Computed values

We ran DFT-PBEsol on triclinic Ag2HgBr2I2 (P1) ((010)-plane biaxial strain: +1.5%) and found that its average volume per atom is 33.7 Å³/atom.

When cubic niobium monoxide (NbO) (Pm-3m) is calculated with SevenNet-0 (machine-learned potential), the average volume per atom is 12.9 Å³/atom. As measured, it has a volume of 12.44 Å³/atom (diffraction).

We ran optB86b-vdW on tetragonal Sr2CuO4 (I4/mmm) (P = 8 GPa) and found that its average volume per atom is 12.4 Å³/atom.

When tetragonal Sc3RhZn2 (P4/mmm) is calculated with DFT-PBEsol, the average volume per atom is 17.4 Å³/atom.

We ran DFT-PBEsol on tetragonal CsRbPdCuCl6 (I-4m2) and found that its average volume per atom is 23.3 Å³/atom.

We ran B1WC on triclinic sodium tribromide (NaBr3) (P-1) and found that its average volume per atom is 33.4 Å³/atom.

When tetragonal Cd2AsI (I-42d) is calculated with DFT-HSE06, the average volume per atom is 34.4 Å³/atom.

When cubic Ta3Rh (Fm-3m) is calculated with HSEsol, the average volume per atom is 16.3 Å³/atom.

We ran DFT-HSE06 on tetragonal WSn2 (I4/mcm) and found that its average volume per atom is 20.6 Å³/atom.

We ran DFT-HSE06 on Zn2Si2PSb3 (C2) and found that its average volume per atom is 25.2 Å³/atom.

When EuMn2P2 (P-3m1) is calculated with DFT-PBEsol, the average volume per atom is 16.3 Å³/atom.

We ran Tersoff (force field) on zinc blende beryllium oxide ((110)-plane biaxial strain: +1%) and found that its average volume per atom is 7.5 Å³/atom. When unstrained BeO (P63mc) is measured, the volume is 6.90 Å³/atom (diffraction).

When monoclinic SnSi2Ge3N8 (Pm) is calculated with DFT (LDA), the average volume per atom is 11.9 Å³/atom.

When SnWO5 (Amm2) is calculated with rMS-RPBEl, the average volume per atom is 14.4 Å³/atom.

We ran DFT-PBEsol on orthorhombic Rb4Al3GaSi2Ge2 (Imm2) (remark: doubtful: two programs disagree under PBEsol) and found that its average volume per atom is 29.8 Å³/atom.

We ran DFT-PBEsol on monoclinic MnFe3Au2C2 (Pm) and found that its average volume per atom is 11.3 Å³/atom.

When trigonal MgPb3Sn2Se6 (P3m1) is calculated with DFT-HSE06, the average volume per atom is 27.2 Å³/atom.

We ran r²SCAN+D3(BJ) on monoclinic InGa3NAs3 (Pm) ((010)-plane biaxial strain: +1%) and found that its average volume per atom is 20.6 Å³/atom.

When monoclinic CuAgB2S2Se2 (C2) is calculated with PET-OMat-S (machine-learned potential), the average volume per atom is 16.8 Å³/atom.

We ran PET-OMAD-S (machine-learned potential) on tetragonal Ba2InO3F (P4/nmm) ((001)-plane biaxial strain: +1%) and found that its average volume per atom is 17.3 Å³/atom.

When MgZnS2 (P3m1) is calculated with PET-OMat-S+D3(BJ) (machine-learned potential), the average volume per atom is 20.9 Å³/atom.

We ran PET-OMat-S (machine-learned potential) on monoclinic Ba2Ag5LaSe5S (Cm) ((010)-plane biaxial strain: +1%) and found that its average volume per atom is 27.0 Å³/atom.

We ran MACE-MPA-0 (machine-learned potential) on Ag2CdGeS4 (I-4) (+2.25% biaxial strain in the (001) plane) and found that its average volume per atom is 24.0 Å³/atom.

When Cs2KRbS2 (P-4m2) is calculated with HISS, the average volume per atom is 40.8 Å³/atom.